Formula & Space group & System & Theory & Volume [Å³/atom] & measured \\
\hline
Sb & R-3m, #166 & - & r2SCAN+D4 & 29.0 & Sb (Pm-3m): volume 31.55 Å³/atom (diffraction) \\
InAlTe$_3$ & P6$_3$/mmc, #194 & at a pressure of 6 GPa & PET-OMat-S (machine-learned potential) & 29.0 & - \\
Zr$_2$NbV$_2$Re & C2/m, #12 & +1.5% isotropic strain within the (010) plane & PET-MAD-S 1.6 (machine-learned potential) & 18.0 & - \\
ScAlN2 & R3m & - & PET-OMAD-S (machine-learned potential) & 12.3 & - \\
pyrochlore Sb$_2$Pb$_2$O$_7$ & - & -2% axial strain in the [110] direction & PET-OMAD-S (machine-learned potential) & 14.0 & unstrained Sb2Pb2O7 (Fd-3m): volume 12.78 Å³/atom (diffraction) \\
Si$_5$C$_3$ & Pm, #6 & at a pressure of 3 GPa & PBEsol & 11.3 & - \\
Ag$_2$CuSn & P3m1, #156 & at a pressure of 2.5 GPa & r2SCAN & 17.6 & - \\
Ba2BiTaO6 & R-3 & +1% biaxial strain in the (0001) plane & PBE & 16.4 & - \\
NaCuSe & P4/nmm, #129 & - & WC & 18.5 & volume 19.11 Å³/atom (diffraction) \\
Ga$_5$PAs$_4$ & R3m, #160 & - & PET-MAD-S 1.6 (machine-learned potential) & 22.3 & - \\
ordered PtS$_{0.5}$Se$_{0.5}$Te & #156 & - & PBE+D3(BJ) & 21.4 & - \\
B2 RuAl & - & - & LDA & 12.9 & volume 13.39 Å³/atom (diffraction) \\
RbWP$_2$F & P4/mmm, #123 & - & PBE & 20.4 & - \\
GeSi2O6 & C2 & +1.5% uniaxial strain along [010] & PBE & 13.8 & - \\
Fe$_3$NiSi & P2$_1$3, #198 & +1.2% isotropic strain within the (001) plane & SevenNet-l3i5 (machine-learned potential) & 11.5 & - \\
InAl$_5$As$_6$ & Pmm2, #25 & - & SevenNet-0 (machine-learned potential) & 24.4 & - \\
Ba$_2$FeNbO$_6$ & P4/mmm, #123 & +1.6% isotropic strain within the (001) plane & CHGNet 0.3.0 (machine-learned potential) & 14.3 & - \\
α-quartz SiO$_2$ & - & - & non-SCC DFTB (tight binding) & 12.3 & volume 12.55 Å³/atom (diffraction) \\
PbHgSe2 & P-6m2 & - & PBE+D3(BJ) & 33.8 & - \\
PtS2 & P-3m1 & - & PBE+D3(BJ) & 17.3 & volume 18.26 Å³/atom (diffraction) \\
Co$_2$Cu$_3$ & R-3m, #166 & - & PBEsol & 10.9 & - \\
Ta & Im-3m & - & PBEsol & 17.7 & volume 18.06 Å³/atom (diffraction) \\
AgAu2N & P4/mmm & - & SevenNet-0 (machine-learned potential) & 19.9 & - \\
Ni2Cu3Al3 & C2/m & - & EAM (force field) & 13.4 & - \\
HfNbO4 & Cmmm & - & MACE-MPA-0 (machine-learned potential) & 12.6 & - \\
ordered Cs$_{1.5}$Rb$_{0.5}$LiInI$_6$ & #160 & - & r2SCAN & 42.2 & - \\
Ga2TeS & Ima2 & -0.75% biaxial strain in the (001) plane & PBE & 26.4 & - \\
Y$_2$RuMnO$_6$ & Fm-3m, #225 & - & CHGNet 0.3.0 (machine-learned potential) & 11.9 & - \\
Zn6SSe5 & Cm & - & Stillinger-Weber (force field) & 22.3 & - \\
InAl$_3$As$_4$ & P-43m, #215 & +1.5% axial strain in the [001] direction & PBE & 25.0 & - \\
antifluorite Na$_2$Te & - & - & PBE & 33.0 & volume 32.42 Å³/atom (diffraction) \\
Cu$_2$FeSn & Amm2, #38 & at a pressure of 2 GPa & SevenNet-0 (machine-learned potential) & 13.9 & - \\